Computed values

BaFe2Si2 in I4/mmm / r2SCAN meta-GGA / formation energy per atom: -0.13 eV atom⁻¹
Sc-Ir-Bi compound Sc4IrBi2 in No. 140, (1 0 0) surface plane, 11.0 Å thick film / SOGGA / density of states within about 0.2 eV of the Fermi energy: 0.685 states/eV per atom
Pd2Sn4Sb in R-3m, neutral Sn vacancy (4-fold site), 28-atom cell / r2SCAN meta-GGA / average outward relaxation of the first-neighbor shell around the defect: 0.190 Å / greatest distance moved by any host atom: 0.370 Å
Ca3Pd2As4 in C2/m, (110) surface, 8.1 Å film / HSE12s+SOC / calculated energy band gap: 0.00 eV
Ba-Zn-Bi compound BaZn2Bi2 in No. 139, P_Bi center, 10% P doping / DFT (PBEsol) / density of states within about 0.4 eV of the Fermi energy: 0.264 states/eV per atom
Ba3SiCl2 in No. 71, S_Cl center, substituted fraction x = 1/10 / DFT (PBEsol) (remark: doubtful: it relaxed to a cell whose proportions differ from the given one's by over 8%) / calculated energy of the lowest unoccupied state relative to the highest occupied state: 0.000 eV
barium copper cadmium sulfide (Ba2Cu2Cd2S5) in No. 12, (1 0 0) surface plane, 13.2 Å thick film / r2SCAN meta-GGA / calculated energy band gap: 1.47 eV; vs observed: bulk Ba2Cu2Cd2S5 (C2/m): band gap = 2.21 eV (UV-vis diffuse reflectance)
zirconium nickel phosphide (Zr2NiP2) in No. 194, (11-20) surface plane, 3.7 Å thick film / r²SCAN+rVV10 / density of states within about 0.2 eV of the Fermi energy: 0.794 states/eV per atom
K2AlF6 in P-3m1, (11-20) surface, 11.2 Å film / PET-MAD-S 1.6 (machine-learned potential) / surface energy: 0.41 J/m2
La2Au4GaSi3 in P-4m2, neutral Au vacancy (site 3 of 3), 30-atom cell, from the pure elements / DFT (PBEsol) / E_f: 1.79 eV
Sr-Ag-Zn-Al compound Sr2Ag4ZnAl3 in No. 115 / mBEEF / density of states within about 0.4 eV of the Fermi energy: 0.519 states/eV per atom
Ba2SrS3 in P-3m1, (10-10) surface, 15.2 Å film / HSEsol / calculated Eg (direct): 2.331 eV
Rh-Pt compound Rh3Pt in No. 194, (0001) surface plane, 6.6 Å thick film / DFT (PBEsol) / surface energy: 2.16 J/m2
La5As4S in No. 69, Al_As center (site 1 of 2), substituted fraction x = 1/12 / HSE06 hybrid DFT / density of states within about 0.4 eV of the Fermi energy: 0.223 states/eV per atom
Mg4Rh2Ag3 in P-3m1, neutral Mg-on-Rh antisite, 36-atom cell / DFT (PBEsol) / density of states within about 0.4 eV of the Fermi energy: 0.337 states/eV per atom
MgAu8Al2 in P-1 / r2SCAN meta-GGA / density of states within about 0.4 eV of the Fermi energy: 0.228 states/eV per atom
A15 Nb3Ir, Lu_Ir center, 25% Lu doping / HSE06 hybrid DFT / density of states within about 0.4 eV of the Fermi energy: 0.644 states/eV per atom
Cu-Al compound Cu2Al in No. 63, (0 0 1) surface plane, 8.5 Å thick film / mBEEF / E_vac − EF: 4.83 eV
yttrium zirconium nitride (Y3Zr2N4) in No. 164, Nb_Zr center, substituted fraction x = 1/8 / HSE06 hybrid DFT / substitutional energy: 1.57 eV
bismuth indium iron oxide (Bi2InFeO6) in No. 146, neutral Va_O center (4-fold site), cell size N_atoms = 30 / r2SCAN meta-GGA / net μ_spin per cell: 15 Bohr magnetons / maximum spin magnetic moment on a single atom: 4.083 Bohr magnetons
zirconium palladium germanide (ZrPd3Ge2) in No. 26, Hf_Zr center, substituted fraction x = 1/4 / MS0 (remark: doubtful: it includes the strain energy of another functional's geometry) / substitutional energy: 0.28 eV
LaNi2BiSb in P4/nmm, (100) surface, 9.1 Å film / MS-PBEl / E_vac − EF: 3.83 eV
palladium selenide (Pd3Se8) in No. 148, Fe_Pd center, substituted fraction x = 1/9 / MACE-MPA-0 (machine-learned potential) / substitutional energy: 0.31 eV
sodium actinium bismuth selenide (Na2AcBiSe4) in No. 10 / HSE12s / calculated maximum gap around the Fermi energy: 2.032 eV / calculated energy of the lowest unoccupied state relative to the highest occupied state: 2.032 eV